{"compound": "hafnium niobium carbide (HfNb₄C₅)", "space_group": "R3̄m", "method": "r²SCAN", "remark": "doubtful: it includes the strain energy of another functional's geometry", "formation energy from the elements [eV atom⁻¹]": -0.79}
{"compound": "Ga₄PAs₃", "space_group": "Amm2", "system": "ε_biax = -3% in the (001) plane", "method": "r²SCAN", "remark": "doubtful", "me* [m₀]": 0.25, "observed": "GaP0.25As0.75 (alloy, F-43m): electron mass 0.15 m_e (5.7e+18 carriers per cm³, 300 K, n-type, reflectivity and Faraday rotation)"}
{"compound": "rhombohedral BaTiO₃", "system": "under uniaxial strain of -0.5% in the [0001] direction", "method": "PET-MAD-S 1.6 (machine-learned potential)", "volume [A^3/atom]": 13.0, "observed": "unstrained BaTiO3 (R3m): volume 12.83 Å³/atom (diffraction)"}
{"compound": "Nb3Ru2Al7", "space_group": "Fmmm", "method": "GGA-PBE", "density of states within about 0.4 eV of the Fermi energy [states/eV per atom]": 0.683}